First-principles data

Calculations on NbSbO4 [Pna21] with HSEsol yield a computed Eg (direct) of 3.77 eV. In the lab, it shows a band gap of 3.12 eV (powder).
With HSE06+D3, we obtain for TmFeO3 [Pnma] an electronic part of the relative permittivity (εel) of 4.94.
With vdW-DF2, we obtain for NaYbS2 [R-3m] a ΔHf of -1.75 eV atom⁻¹.
Calculations on corundum-type V2O3 [R-3c] with revPBE (remark: in its own antiferromagnetic order) yield a magnetic moment of 0.00 μB per atom.
With B3LYP, we obtain for KYbSiS4 [P21] a V/N of 26.1 A^3/atom. As measured, it has a volume of 24.10 Å³/atom (298 K, diffraction).
Calculations on CaNb2O6 [Pbcn] with rev-vdW-DF2 yield an a-axis lattice constant of 15.006 angstrom, a unit-cell parameter b of 5.786 angstrom and a length of lattice vector c of 5.226 angstrom. In the lab, it shows a = 14.986, b = 5.748, c = 5.225 Å (powder, X-ray diffraction, on the paper's own axes).
Calculations on La2MgTiO6 [P21/c] with SCAN yield an a-axis lattice constant of 5.545 angstrom, a unit-cell parameter b of 5.571 angstrom, a length of lattice vector c of 9.603 angstrom and a β angle of 125.19 °. Experimentally, it has a = 5.564 Å (powder XRD, on the paper's own axes).
Calculations on β-NaFeO2-type lithium thiogallate with PBEsol yield a ΔHf of -1.04 eV atom⁻¹.
Calculations on tetraberyllium boride [P4/nmm] with vdW-DF2 yield a V/N of 7.8 A^3/atom. As measured, Be4B (P4/nmm) has a volume of 8.00 Å³/atom (diffraction).
With r2SCANh, we obtain for tetradymite-type Sb2Te2Se [R-3m] a V/N of 32.1 A^3/atom. Measurements on it find a volume of 30.32 Å³/atom (302 K, diffraction).
With LAK, we obtain for ScOs2 [P63/mmc] a V/N of 16.9 A^3/atom.
Calculations on fcc copper with SCAN yield an a-axis lattice constant of 3.564 angstrom. In experiments on Cu (Fm-3m), a = 3.61 Å (fcc, 298 K).